Simulation summary

r²SCAN run on MgLa2CoC (P4/mmm), P substituting for C, 1 in 6 finished: substitution energy E_sub = -1.68 eV
PET-MAD-S 1.6 (machine-learned potential) run on IrPtGe2 (P21/m), (010) surface, 3.7 Å film finished: surface energy σ = 1.00 J/m^2
r²SCAN+D3(BJ) run on Ga4PAsSb2 (#25), neutral antisite As on the Ga sublattice (next to 2 P and 2 Sb), 32-atom cell, chemical potentials of the pure elements finished: formation enthalpy = 1.67 eV
TM run on Ta5Si3 (#69), Si-site Au (10-fold site), 1 out of 12 (remark: doubtful: it includes the strain energy of another functional's geometry) finished: substitution energy E_sub = 1.53 eV
DFT-LDA run on V2WSiGe5 (#1) finished: calculated VBM–CBM gap = 0.00 eV
r²SCAN+D3(BJ) run on NbW3S7Se (#8) finished: length of lattice vector a = 12.37 Å, cell length b = 3.235 Å, unit cell dimension c = 11.21 Å, density ρ = 7.093 g/cm^3, average nearest-neighbour interatomic distance = 2.418 Å, cell angle beta (conventional cell) = 98.52 °
HSE12s run on (001)-oriented PdAu3In2 surface (#12), t_film = 8.9 Å finished: workfunction = 4.29 eV
LAK run on GeSi3 (I-42d), (110) surface, 3.9 Å film, hydrogen-capped finished: EA = 2.60 eV
r²SCAN run on (100)-oriented Li2MnTeO6 surface (#5), t_film = 4.7 Å finished: EA = 4.47 eV
MACE-MPA-0 (machine-learned potential) run on TiSi2C3 (#156), neutral antisite Si on the C sublattice (next to 1 Si and 3 Ti), 54-atom cell, chemical potentials of the pure elements finished: formation enthalpy = 2.82 eV
GGA-PBEsol run on (10-10)-oriented Sc3CuZn3Si2 surface (#189), t_film = 5.5 Å finished: workfunction = 3.57 eV
r²SCAN run on BaPb2S3 (#164) finished: length of lattice vector a = 4.340 Å, unit cell dimension c = 10.58 Å
HSE03+SOC run on Hf2CN (P4/nmm), (100) surface, 6.4 Å film (remark: doubtful: it includes the strain energy of another functional's geometry) finished: surface energy σ = 3.51 J/m^2
GGA-PBEsol run on CrB-type SrGe (#63) finished: V/N = 27.9 Å3/atom [experiment: volume 28.46 Å³/atom (diffraction)]
HISS run on Ru2Co5, (0001)-oriented film, ~14 Å slab cut parallel to {111} of the cubic parent structure, with Fe occupying the outermost Ru sites finished: workfunction = 4.66 eV
r²SCAN run on WPt6Cu5 (#65) finished: density of states within about 0.4 eV of the Fermi energy = 0.475 states/eV per atom
HSE run on Hf5AlPb2 (I4/mcm), (101) surface, 4.9 Å film finished: workfunction = 4.25 eV
WC run on Fe7Pt3Ni2 (#10) finished: density of states within about 0.4 eV of the Fermi energy = 0.877 states/eV per atom, spin polarisation near the Fermi level = -44.06 %, largest local spin magnetic moment μ_spin = 2.778 μ_B
HSEsol+SOC run on HfZrMoZn (#216) finished: calculated VBM–CBM gap = 0.00 eV
LDA (VWN) run on (100)-oriented Au2AgIn surface (#119), t_film = 10.2 Å (remark: doubtful) finished: density of states within about 0.2 eV of the Fermi energy = 0.304 states/eV per atom
PET-OMat-S (machine-learned potential) run on FeRu3Co2Ni2 (#42) finished: bulk modulus K = 176 GPa
DFT-LDA run on Sn3PtS4Se4 (#1), neutral S-site vacancy (site 2 of 4), 24-atom cell, chemical potentials of the pure elements (remark: doubtful: it includes the strain energy of another functional's geometry) finished: formation enthalpy = 2.14 eV
r²SCAN run on ScW5 (#12) finished: density of states within about 0.4 eV of the Fermi energy = 0.669 states/eV per atom
HSE run on (10-11)-oriented W7Co6 surface (#166), t_film = 8.1 Å finished: density of states within about 0.2 eV of the Fermi energy = 0.584 states/eV per atom